According to PBEsol, Si2CSn (I-42d, No. 122) has a V/N of 17 A^3/atom.
According to r²SCAN, Hf2Ti2NbC3N2 (Imm2) has a V/N of 11 A^3/atom.
According to PBE+D3(BJ), TaHfS2Te2 (P2/m, No. 10) has a V/N of 23 A^3/atom.
At the PET-MAD-S 1.6 (machine-learned potential) level, KNa3In2Al2 (P-4m2) shows a V/N of 24 A^3/atom.
According to PBE, TiBrCl (P4/nmm) has a V/N of 23 A^3/atom.
At the PBEsol level, SnCsIBr2 (P4/mmm, No. 123) shows a V/N of 41 A^3/atom.
According to PBEsol, V3GeN (Cmcm, No. 63) has a V/N of 12 A^3/atom.
According to SevenNet-l3i5 (machine-learned potential), cubic strontium hafnium oxide has a V/N of 14 A^3/atom.
According to PET-OMat-S (machine-learned potential), Ge4Si3C (Cm, No. 8) has a V/N of 19 A^3/atom.
Experimentally, Sb2Se2Te (R3m) has a volume of 28.79 Å³/atom (diffraction). According to PET-OMat-S+D3(BJ) (machine-learned potential), Sb2Se2Te (R3m, No. 160) has a V/N of 28 A^3/atom.
At the PET-OMat-S (machine-learned potential) level, CoPd (Pmmm) shows a V/N of 13 A^3/atom.
According to PBE, PbGeTi2O6 (I4mm, No. 107) has a V/N of 14 A^3/atom.
As measured, NiAsSe (P213) has a volume of 16.66 Å³/atom (diffraction). At the PBE level, NiAsSe (P213, No. 198) shows a V/N of 17 A^3/atom.
According to rigid-ion Morse (force field), ordered Sn0.25Si0.25Ge0.5O2 (Pmmm, No. 47) has a V/N of 10 A^3/atom.
According to PET-OMat-S (machine-learned potential), B2 PdAl has a V/N of 15 A^3/atom.
As measured, CuCl (P63mc) has a volume of 21.25 Å³/atom (diffraction). According to PET-OMat-S (machine-learned potential), wurtzite CuCl (P63mc) has a V/N of 20 A^3/atom.
Experimentally, AgZr2 (I4/mmm) has a volume of 21.08 Å³/atom (diffraction). According to PBEsol, AgZr2 (I4/mmm, No. 139) has a V/N of 21 A^3/atom.
As measured, RbI (Fm-3m) has a volume of 49.47 Å³/atom (diffraction). According to PBEsol+D3, CsCl-type rubidium iodide (Pm-3m, No. 221) has a V/N of 41 A^3/atom.
According to PBE+D3(BJ), Bi2Sb2As3Br3 (Cm) has a V/N of 28 A^3/atom.
According to PET-MAD-S 1.6 (machine-learned potential), ordered CaHf0.5Zr0.5Te3 (P21/c, No. 14) has a V/N of 31 A^3/atom.
According to PET-OMat-S+D3(BJ) (machine-learned potential), hafnium trisulphide (P21/m, No. 11) has a V/N of 20 A^3/atom.
Experimentally, MgO (Fm-3m) has a volume of 9.28 Å³/atom (77 K, diffraction). According to PBE, magnesia (Fm-3m, No. 225) has a V/N of 10 A^3/atom.
At the PBE+D3(BJ) level, MoSeTe (P-3m1, No. 164) shows a V/N of 22 A^3/atom.
According to PBEsol, MoNb (Cmmm, No. 65) has a V/N of 16 A^3/atom.